Calculated properties

demicheleite-(Cl) (BiSCl) in Pnma / r²SCAN+rVV10 / volume: 25.7 Å³/atom; vs experimental value: volume = 25.33 Å³/atom (diffraction)